crystal	symmetry	system	method	remark	highest zone-center phonon frequency [cm⁻¹]	measured
CaCdF4	P4/mmm	-0.8% equibiaxial strain in (100)	LDA	doubtful; without LO-TO splitting	414	-
HfO6SrTi2	R32	-	SevenNet-l3i5 (machine-learned potential)	without LO-TO splitting	550	-
Al6P5As	P-4m2	at 1 GPa	PBEsol	without LO-TO splitting	478	-
MnFeCo2Ni4	Pmm2	-	PET-OMat-S (machine-learned potential)	without LO-TO splitting	281	-
InSnTe2	P4/mmm	-	PBEsol	without LO-TO splitting	104	-
rock-salt NZr	Fm-3m	-	revPBE	without LO-TO splitting	467	-
As8Ge3Sn3	R3	-3% [0001] uniaxial strain, lateral dimensions fixed	PBE	without LO-TO splitting	248	-
AlCuPt	F-43m	-	PBE	without LO-TO splitting	259	-
C3Hf4N5Zr4	Cm	-	PET-MAD-S 1.6 (machine-learned potential)	without LO-TO splitting	610	-
Ge7Sn	P3m1	-	SevenNet-l3i5 (machine-learned potential)	without LO-TO splitting	226	Ge0.875Sn0.125 (alloy, diamond cubic, biaxially strained, Fd-3m): highest zone-centre phonon 291.1 cm⁻¹ (film, 300 K, Raman spectroscopy)
CSnVZr	Pmm2	-	PBE	without LO-TO splitting	644	-
TiSi2O6	C2	-1.5% biaxial strain in the (001) plane	PET-MAD-S 1.6 (machine-learned potential)	without LO-TO splitting	1057	-